DFT results

We ran optB88-vdW on orthorhombic PrNi intermetallic (Cmcm) and found that its formation energy is -0.4 eV/atom. In the lab, it shows a formation enthalpy of -56.19 kJ/mol (powder, high-temperature direct synthesis calorimetry).
We ran vdW-DF3-opt2 on PtSe2 (P-3m1) and found that its formation energy is -0.4 eV/atom.
We ran r2SCAN, corrected for spin-orbit coupling on orthorhombic Cs2HgSn3S8 (cesium mercury tin sulfide) (P212121) and found that its formation energy is -0.7 eV/atom.
When rutile-type MgH2 is calculated with r2SCAN+D3, the formation energy is -0.3 eV/atom. Measurements on it find a formation enthalpy of -76.1 kJ/mol.
We ran BEEF-vdW on forsterite (Mg2SiO4) and found that its formation energy is -2.9 eV/atom. Experimentally, Mg2SiO4 (Pnma) has a formation enthalpy of -512.9 kcal/mol (forsterite, 298 K).
We ran PBE+D3 on B2 ScPt and found that its formation energy is -1.2 eV/atom. In the lab, it shows a formation enthalpy of -209.6 kJ/mol.
We ran r2SCAN, corrected for spin-orbit coupling on BaHgS2 (Pmc21) and found that its formation energy is -1.4 eV/atom.
We ran rVV10 on orthorhombic Nd2Te3 (neodymium telluride) (Pnma) and found that its formation energy is -1.4 eV/atom. As measured, Nd2Te3 (phase not stated) has a formation enthalpy of -190 kcal/mol (298 K).
When Zn3As2 (P42/nmc) is calculated with PET-OMATPES (a learned potential that was trained on r2SCAN), at its own relaxed structure and not DFT's, the formation energy is -0.2 eV/atom. Measurements on it find a formation enthalpy of -136 kJ/mol.
When rhombohedral Sb2Te3 (R-3m) is calculated with PBEsol, the formation energy is -0.1 eV/atom. Experiment gives it a formation enthalpy of -14 kcal/mol, or -0.121 eV/atom (reduced to 298 K from high-temperature data, EMF).
We ran r2SCAN+rVV10 on orthorhombic SrPbO3 and found that its formation energy is -2.0 eV/atom. Experiment gives it a formation enthalpy of -949.4 kJ/mol (powder, 298.15 K, isoperibol solution calorimetry in 6M HCl).
We ran vdW-DF2 on C40 VSi2 (P6422) and found that its formation energy is 0.0 eV/atom. Experiment gives it a formation enthalpy of -30 kcal/mol, or -0.434 eV/atom (298 K).
We ran RPBE on 1T-GeI2 (remark: it relaxed far from the starting structure) and found that its formation energy is -0.3 eV/atom. When it is measured, the formation enthalpy is -92 kJ/mol (298 K).
We ran rVV10 on monoclinic Sm2Mn3Sb4S12 (C2/m) and found that its formation energy is -0.8 eV/atom.
When spinel Er2CdS4 is calculated with MS2, the formation energy is -1.8 eV/atom.
We ran LDA on CsCl-type ScRh and found that its formation energy is -1.0 eV/atom. As measured, it has a formation enthalpy of -189 kJ/mol, or -0.979 eV/atom.
When orthorhombic Fe3Al2Si4 (iron aluminum silicide) (Cmcm) is calculated with HSE06+D3, the formation energy is -0.2 eV/atom.
We ran r2SCAN on Tl3TaS4 (I-43m) and found that its formation energy is -0.8 eV/atom.
We ran MS2 on perovskite KCuF3 (I4/mcm) and found that its formation energy is -2.1 eV/atom.
When hexagonal Li3N (lithium nitride) (P6/mmm) (based on the r2SCAN crystal structure) is calculated with RPA, the formation energy is -0.5 eV/atom. In experiments on it, the formation enthalpy is -164.6 kJ/mol (298 K).
When monoclinic HgSb4S8 (C2/c) is calculated with r2SCAN0, the formation energy is -0.3 eV/atom.
We ran BLYP on Pd2Ga (Pnma) and found that its formation energy is -0.5 eV/atom. Experimentally, it has a formation enthalpy of -193.2 kJ/mol (powder, direct synthesis calorimetry).
We ran vdW-DF3-opt2 on tetragonal Tl4CdI6 (thallium cadmium iodide) (P4/mnc) and found that its formation energy is -0.6 eV/atom.
When orthorhombic Cs2Ba3(P2O7)2 (P212121) is calculated with revPBE, the formation energy is -2.5 eV/atom.
We ran r2SCAN+rVV10 on cubic TiFe intermetallic (Pm-3m) and found that its formation energy is -0.2 eV/atom. When TiFe (Pm-3m) is measured, the formation enthalpy is -45 kJ/mol (at 298 K, by solution calorimetry).
We ran BEEF-vdW on orthorhombic PrLuSe3 (praseodymium lutetium selenide) (Cmcm) and found that its formation energy is -1.9 eV/atom.
When rock-salt CrN (Fm-3m) is calculated with PBE, the formation energy is -0.5 eV/atom. When it is measured, the formation enthalpy is -29 kcal/mol (298 K).
When galenobismutite (PbBi2S4) is calculated with r2SCAN+rVV10, the formation energy is -0.5 eV/atom.
When tetragonal TmPO4 (I41/amd) is calculated with PBE0, the formation energy is -3.2 eV/atom. Experimentally, it has a formation enthalpy of -1965 kJ/mol (powder, 298.15 K, oxide-melt solution calorimetry).
We ran PBE+D3 on cubic K2Hg(CN)4 (Fd-3m) and found that its formation energy is 0.0 eV/atom. In experiments on K2Hg(CN)4 (Fd-3m), the formation enthalpy is -32.2 kJ/mol.
When EuOs4Sb12 (Im-3) is calculated with BLYP, the formation energy is -0.1 eV/atom.
When α-SnSe (Pnma) is calculated with HSE06+D3, the formation energy is -0.5 eV/atom. Experimentally, it has a formation enthalpy of -89.96 kJ/mol.